Simulation summary

Formula & Symmetry & System & observed & Method & Remark & Magnetic moment [μB/atom] \\
\hline
orthorhombic NdNi4Cu & Cmmm, #65 & ε_biax = +1.5% in the (001) plane & - & vdW-DF2 & doubtful & 0.5 \\
monoclinic MnRh2Pt6 & C2/m, #12 & - & - & TM & not the ground state & 0.4 \\
orthorhombic Sr2Co3O3S2 & Pbam, #55 & - & - & GAM & not the ground state & 0.8 \\
tetragonal Co4AuSn5 & P4/mmm, #123 & using the Co4AuGa5 cell parameters & - & LAK & - & 0.2 \\
tetragonal CrCo4Ga3 & P4/mmm, #123 & - & CoCr0.25Ga0.75 (alloy): saturation moment per atom = 0.35 μB (0 K, quenched, bulk magnetic measurements) & optB88-vdW & - & 0.4 \\
cubic HfFe2Al & Fm-3m, #225 & uniaxial strain ε = -1% along [110] & - & HISS & - & 0.2 \\
wolframite NiWO4 & - & - & - & B1WC & - & 0.3 \\
monoclinic MnSn2O2Cl2 & C2/m, #12 & 120° spiral magnetic order & - & LDA+U & - & 0.0 \\
Fe4PtPdNi2 & Cmmm & at 10 GPa & - & PBEsol & - & 1.6 \\
orthorhombic FePt & Pmma, #51 & - & FePt (P4/mmm): net moment = 1.7 μB/atom & PBEsol & - & 0.0 \\
tetragonal CrRuFe2 & P4/mmm, #123 & uniaxial strain ε = +0.8% along [110] & - & PBEsol & doubtful & 0.4 \\
orthorhombic BaCr3O4 & Cmmm, #65 & - & - & PBEsol & not the ground state & 1.3 \\
tetragonal FePbGe & P4/mbm, #127 & - & - & rSCAN & - & 0.8 \\
FeNi3S4 & P-43m & - & - & HSEsol & doubtful & 0.0 \\
trigonal ZnIrF6 & P-31c, #163 & - & - & MVS & - & 0.1 \\
cubic MnCr3Pt12 & Im-3m, #229 & - & - & WC & - & 0.8 \\
rhombohedral MnInF6 & R-3m, #166 & - & - & r2SCAN & - & 0.3 \\
Co2VGeSi2 & P4/mmm & - & - & PBEsol & - & 0.1 \\
monoclinic Fe2Pt3Pd7 & C2/m, #12 & shear strain of +1.8% between the [010] and [100] directions & - & HSE06 & - & 0.9 \\
hexagonal Mn2CSb & P6_3/mmc, #194 & - & - & r2SCAN & - & 1.3 \\
cubic NbRhCo4 & F-43m, #216 & noncoplanar tetrahedral spin state & - & PBEsol & - & 0.0 \\
tetragonal Ti2VIr2CoAl2 & P-4m2, #115 & ordered, space group P-4m2, 33% unlike pairs & - & PBEsol & - & 0.3 \\
MnAu3Cd & P21/m & - & - & PBEsol & - & 0.8 \\
monoclinic BaTi2AlO6 & Cm, #8 & uniaxial strain ε = +2% along [001] & - & r2SCAN & - & 0.1 \\
orthorhombic Co2Ag3Ni3 & Amm2, #38 & - & - & r2SCAN & - & 0.7 \\
tetragonal SrCrFeP2 & I-4m2, #119 & - & - & PBEsol & - & 0.5 \\
Co3Sn2AgIn2 & R3m & - & - & LDA & - & 0.1 \\
monoclinic Cr3Al4In4 & Cm, #8 & - & - & r2SCAN & not the ground state & 0.9 \\
trigonal Sr3MgFe2O9 & P-3m1, #164 & ε_biax = -4.5% in the (0001) plane & - & DD-RSH-CAM & - & 0.0 \\
tetragonal CrRh2Ni9 & P4/mmm, #123 & - & - & HSE06 & - & 1.1 \\
monoclinic Sr2SnRuO6 & C2/m, #12 & - & - & r²SCAN-L & - & 0.2 \\
orthorhombic Mn3FeCo2Ni6 & Pmm2, #25 & ε_biax = +1% in the (001) plane & - & PBEsol & - & 1.3 \\